Computed values

Calculations on a two-dimensional crystal of MoSTe (-1.5% biaxial strain in its plane) with LDA yield a lowest optical phonon at the zone centre (negative if imaginary) of 163.4 cm⁻¹. With LDA (VWN), we obtain for Ba2TiSnO6 [P4/mmm, no. 123] (+4.5% uniaxial strain along [110]) a computed band gap of 1.65 eV. With r2SCAN, we obtain for ScAuGe [P6_3mc, no. 186] (+3% biaxial strain in the (11-20) plane) a volume of 19.3 Å³/atom. Experimentally, unstrained ScAuGe (P63mc) has a volume of 18.34 Å³/atom (diffraction). With PBE0, we obtain for ordered AlP0.5As0.5 [Cm, no. 8] (at 3 GPa) a computed band gap of 2.76 eV. Calculations on K [R-3m, no. 166] with LDA (remark: doubtful) yield a mean Fermi velocity of 7.479 10⁵ m/s. Calculations on La4Zr3O12 [R-3] (+1.5% shear strain between [11-20] and [0001]) with PBEsol yield a mean distance to the nearest neighbour of 2.137 Å, a shortest distance from La to its first shell of neighbours of 2.387 Å and a longest distance from La to its first shell of neighbours of 2.551 Å. With GFN1-xTB (tight binding), we obtain for Ge6Si5C [P3m1] (at 20 GPa) a density of states within about 0.4 eV of the Fermi level of 0.115 states/eV per atom. Calculations on CeTiO2S [P4/mmm] with PBE yield a density of states within about 0.2 eV of the Fermi level of 1.323 states/eV per atom, a spin polarisation near the Fermi level of 71.96 % and a largest spin moment on one atom of 1.026 μB. With MACE-MPA-0 (machine-learned potential), we obtain for 3C-SiC [F-43m] (-1.2% uniaxial strain along [001]) a lowest optical phonon at the zone centre (negative if imaginary) of 747.3 cm⁻¹. With PBEsol, we obtain for InGaAl2N4 [P-42m] a formation energy of -0.80 eV/atom. Calculations on a sheet of ZrPtS2Se2 (+1.5% uniaxial strain along a shortest lattice vector) with WC yield a hole mass (harmonic mean over directions) of 0.688 m_e. Calculations on a two-dimensional crystal of CrPSe4 (+1.5% biaxial strain in its plane) with LDA yield a net magnetic moment of 0.50 μB/atom. Calculations on FeNi4 [C2/m, no. 12] with PBE yield a density of states within about 0.2 eV of the Fermi level of 1.262 states/eV per atom, a spin polarisation near the Fermi level of -73.67 % and a largest spin moment on one atom of 2.704 μB. With PBE, we obtain for Sc2InAlGaN5 [Cm] a mean electron effective mass of 0.56 m_e. Calculations on HfTa2Ge6 [C222, no. 21] (-1% biaxial strain in the (100) plane) with r2SCAN yield a longest distance from Hf to its first shell of neighbours of 2.908 Å and a strain normal to the (100) plane of 0.430 %. With revPBE+SOC, we obtain for ordered Ga0.5Al0.5As [P3m1, no. 156] (+1.2% biaxial strain in the (0001) plane) a hole mass (harmonic mean over directions) of 0.167 m_e.